Computed values

Y2AlTeSeBr3Cl2 (Pcc2) was studied in HSE06, where its calculated band gap equals 3.29 eV. Within HSE06, Y2TeO6 (P321) is found to have a calculated band gap of 5.20 eV. TlGaAlI3 (P2_1/m) was studied in HSE06, where its calculated band gap equals 1.45 eV. Within HSE06, bismuth orthosilicate (Bi4Si3O12) (I-43d) is found to have a calculated band gap of 5.33 eV. When it is measured, the optical gap is 4.35 eV (single crystal, transmission cut-off wavelength).